First-principles data

We ran GGA-PBE on ordered PbSe0.5Te0.5 in R-3m and found that its atomic volume is 32.5 Å³/atom.
When ordered Zr0.5Ti0.5O2 in Pc is calculated with GGA-PBE, the atomic volume is 11.2 Å³/atom.
We ran PET-OMat-S (machine-learned potential) on Ir4Pd in C2/m and found that its atomic volume is 14.6 Å³/atom.
We ran GGA-PBEsol on NbVO4 in Cmmm and found that its atomic volume is 10.8 Å³/atom.
When Al2GaP3 in P3m1 is calculated with PET-MAD-S 1.6+D3(BJ) (machine-learned potential), the atomic volume is 20.1 Å³/atom.
When In5GaAl4P4As6 in Pm is calculated with PET-OMAD-S (machine-learned potential), the atomic volume is 24.3 Å³/atom.
We ran GGA-PBE on rock salt HfC in Fm-3m and found that its atomic volume is 12.3 Å³/atom.
We ran PBE+D3(BJ) on Sn2TiS4Se2 in C2/m and found that its atomic volume is 22.1 Å³/atom.
When ordered Al0.5In0.5GaZnO4 in Pm is calculated with GGA-PBEsol, the atomic volume is 11.0 Å³/atom.
When Zn3BeS3Se in P3m1 is calculated with GGA-PBEsol, the atomic volume is 18.7 Å³/atom.
We ran GGA-PBE on AuNa3 in Fm-3m and found that its atomic volume is 24.8 Å³/atom.
We ran PET-OMat-S (machine-learned potential) on Nb4CN in P21/m and found that its atomic volume is 14.2 Å³/atom.
Experiment gives In2Si2O7 (C2/m) a volume of 11.89 Å³/atom (300 K, diffraction). When thortveitite-type In2Si2O7 is calculated with SevenNet-l3i5 (machine-learned potential), the atomic volume is 12.4 Å³/atom.
In experiments on AlTi3 (P63/mmc), the volume is 16.72 Å³/atom (300 K, diffraction). We ran GGA-PBEsol on α2-AlTi3 and found that its atomic volume is 16.1 Å³/atom.
When ordered Zr0.5Ti0.5N in C2/m is calculated with PET-OMat-S (machine-learned potential), the atomic volume is 11.0 Å³/atom.
We ran PET-OMat-S (machine-learned potential) on RuPt in P-6m2 and found that its atomic volume is 14.7 Å³/atom.